DFT results

bismuth dioxide in C2/c
functional: SevenNet-l3i5 (machine-learned potential)
mean atomic volume: 15 Å³ per atom
experiment: volume = 13.98 Å³/atom (diffraction)

AsS2 in P-3m1
functional: rev-vdW-DF2
mean atomic volume: 20 Å³ per atom

Nb2Rh in I4/mcm
functional: r2SCAN+SOC
mean atomic volume: 17 Å³ per atom

ScVFe2 in P4/mmm
functional: PET-OMat-S (machine-learned potential)
mean atomic volume: 13 Å³ per atom

LiH3S2 in C2/m
functional: HSE06+D3
mean atomic volume: 16 Å³ per atom

HfNi4Ga3 in P4/mmm
functional: DFT-PBEsol
mean atomic volume: 13 Å³ per atom

Li2BaCaBi2 in C2/m
functional: DFT-HSE06
mean atomic volume: 29 Å³ per atom

Ag5PdAl in P1
functional: SevenNet-0 (machine-learned potential)
mean atomic volume: 17 Å³ per atom

Sn2BiSbSe2S3 in Cm
functional: PET-OMAD-S+D3(BJ) (machine-learned potential)
mean atomic volume: 25 Å³ per atom

Mg3HfAu4 in P4/mmm
functional: PET-OMAD-S (machine-learned potential)
mean atomic volume: 18 Å³ per atom

As2Se3 in Pnma
functional: r2SCAN+D3(BJ)
mean atomic volume: 25 Å³ per atom
experiment: As2Se3 (P21/c): volume = 25.93 Å³/atom (diffraction)

Pd3S2 in R32
functional: DFT-PBEsol
mean atomic volume: 17 Å³ per atom

La2YIrO7 in Ama2
functional: DFT-r2SCAN
mean atomic volume: 14 Å³ per atom

L12 ScRh3
functional: r2SCAN+SOC
mean atomic volume: 15 Å³ per atom
experiment: volume = 14.93 Å³/atom (diffraction)

Ti2Ga in Cmcm
functional: DFT-PBEsol
mean atomic volume: 16 Å³ per atom
experiment: Ti2Ga (P63/mmc): volume = 16.15 Å³/atom (diffraction)

SrTa2O6 in C2/m
functional: r2SCAN+rVV10
mean atomic volume: 15 Å³ per atom
experiment: SrTa2O6 (Pnma): volume = 13.12 Å³/atom (diffraction)

Ti5In2Bi in I4/mmm
functional: r2SCAN+rVV10
mean atomic volume: 19 Å³ per atom

Ba2Te2Se3S in Amm2
functional: PET-MAD-S 1.6 (machine-learned potential)
mean atomic volume: 31 Å³ per atom

BaCaMg4Au6 in I4/mmm
functional: mBEEF
mean atomic volume: 20 Å³ per atom

CsKV2N4 in I-4m2
functional: DFT-PBEsol
mean atomic volume: 17 Å³ per atom

CaLaAl2Si2 in C2/m
functional: DFT-HSE06
mean atomic volume: 23 Å³ per atom

BaCo2O3 in P2/m
functional: MACE-MPA-0 (machine-learned potential)
remark: doubtful: it relaxed to a cell whose proportions differ from the given one's by over 8%
mean atomic volume: 16 Å³ per atom

Al6AsSb5 in C2
functional: PET-MAD-S 1.6 (machine-learned potential)
mean atomic volume: 28 Å³ per atom

Ca3Au2AgIn3 in P-62m
functional: DFT-r2SCAN
mean atomic volume: 24 Å³ per atom

AgAuC2N2S2 in Cc
functional: DFT-PBEsol
mean atomic volume: 18 Å³ per atom

CoAsO4 in C2/m
functional: PET-OMAD-S+D3(BJ) (machine-learned potential)
mean atomic volume: 10 Å³ per atom

InGaAl2P2Sb2 in Cm
functional: DFT-PBEsol
mean atomic volume: 26 Å³ per atom

cubic Laves phase EuPt2
functional: DFT-r2SCAN
mean atomic volume: 19 Å³ per atom
experiment: volume = 19.25 Å³/atom (diffraction)

Ti3Zn2Ga in P4/mmm
functional: DFT-PBEsol
mean atomic volume: 15 Å³ per atom

Hf2ZrO in C2
functional: DFT-r2SCAN
mean atomic volume: 17 Å³ per atom

MoRuAl in I4mm
functional: r2SCAN+SOC
mean atomic volume: 14 Å³ per atom

zinc cyanamide in R-3m
functional: DFT (LDA)
mean atomic volume: 10 Å³ per atom
experiment: ZnCN2 (I-42d): volume = 13.16 Å³/atom (293 K, diffraction)